Computed values

[r²SCAN+D3(BJ)] CAsF₅N₂OSe₂ [P2₁/c]: volume = 15 Å³/atom
[WC] Cs6OS2 [P-3m1], at 0.5 GPa: volume = 33 Å³/atom
[r2SCAN] CoCuAl₂ [I4/mmm]: volume = 12 Å³/atom
[PBEsol] GePbC [I-4m2]: volume = 19 Å³/atom
[HSE06] Sr₂Sc₂O₅ [P4/mmm], [100] axis strained uniaxially by -2%: volume = 14 Å³/atom
[PBEsol] CdSn₂Te₃ [I4/mmm]: volume = 30 Å³/atom
[r2SCAN] CaRhCoP2 [I-4m2], at 12 GPa: volume = 14 Å³/atom
[vdW-DF2] Hg4SSeTe2 [C2/m]: volume = 29 Å³/atom
[OFR2] L10 FePt [P4/mmm]: volume = 14 Å³/atom; vs experiment: volume 13.80 Å³/atom (diffraction)
[PET-MAD-S 1.6 (machine-learned potential)] Fr2ZnCdAs2 [P-6m2], +1% biaxial strain in the (0001) plane: volume = 35 Å³/atom
[r2SCAN] LiLuNiPb [F-43m]: volume = 17 Å³/atom
[r2SCAN] TaNb₃P₈ [P1], biaxial ε_∥ = +3.6%, (001) plane: volume = 17 Å³/atom
[PBEsol] In₂Hf₂O₇ [C2/m]: volume = 15 Å³/atom
[r2SCAN] Ga₃AlP₂As₂ [Fmm2]: volume = 21 Å³/atom
[PBEsol] zirconium monotelluride [P-6m2], [1-100] axis strained uniaxially by -3%: volume = 23 Å³/atom; vs experiment: unstrained ZrTe (P-6m2): volume 23.63 Å³/atom (diffraction)
[r²SCAN-L] RuPd₅ [C2/m]: volume = 15 Å³/atom
[PET-OMat-S (machine-learned potential)] platinum [R-3m]: volume = 16 Å³/atom; vs experiment: Pt (Fm-3m): volume 15.08 Å³/atom (diffraction)
[r2SCAN] CdAl2O4 [P21/m], -1% biaxial strain in the (001) plane: volume = 10 Å³/atom
[SevenNet-0 (machine-learned potential)] Ca₄SnSiO₈ [Cmmm]: volume = 12 Å³/atom
[rVV10] USiS [P4/nmm]: volume = 20 Å³/atom; vs experiment: volume 19.59 Å³/atom (diffraction)
[r2SCAN] Rb2AgLaCl6 [Fm-3m], -0.75% biaxial strain in the (110) plane: volume = 32 Å³/atom
[PBEsol] AuCuZn₂ [Pmmn], biaxial ε_∥ = -2.4%, (001) plane: volume = 14 Å³/atom; vs experiment: unstrained AuCuZn2 (Fm-3m): volume 14.26 Å³/atom (diffraction)
[vdW-DF] Ni₇AuSn₈ [P-3m1]: volume = 19 Å³/atom
[MACE-MPA-0 (machine-learned potential)] W₆PtRh [P4/mmm], pressurized to 4.5 GPa: volume = 15 Å³/atom